r²SCAN+U gives trigonal SrCoTeO6 in P312 an average volume per atom of 13.3 Å3/atom.
r²SCAN+U predicts that orthorhombic TiV2O4 in Imma has an average volume per atom of 11.1 Å3/atom.
PBEsol gives monoclinic La2Cr2C3 in C2/m an average volume per atom of 14.7 Å3/atom.
HSE06 gives FeHPO3 in Pnma an average volume per atom of 10.0 Å3/atom.
PBEsol gives orthorhombic Ca2Pd4GeSb in Pmn21 an average volume per atom of 19.3 Å3/atom.
HSE06 predicts that trigonal KSrTaO4 in P3m1 has an average volume per atom of 18.6 Å3/atom.
r²SCAN predicts that CsYMo2O8 in P-3m1 has an average volume per atom of 21.3 Å3/atom.
r²SCAN predicts that EuAuIn2 in Cmcm has an average volume per atom of 24.5 Å3/atom. In experiments on it, the volume is 24.37 Å³/atom (diffraction).
HSEsol gives cubic Tl2ZrBr6 in Fm-3m an average volume per atom of 31.6 Å3/atom.
r²SCAN+rVV10 gives tetragonal Sr2BiH in P4/nmm an average volume per atom of 27.8 Å3/atom.
r²SCAN predicts that hexagonal CuCl (copper(I) chloride) in P63 has an average volume per atom of 29.3 Å3/atom. As measured, CuCl (P63mc) has a volume of 21.25 Å³/atom (diffraction).
r²SCAN+rVV10 gives monoclinic CuHgO2 in C2/m an average volume per atom of 13.4 Å3/atom.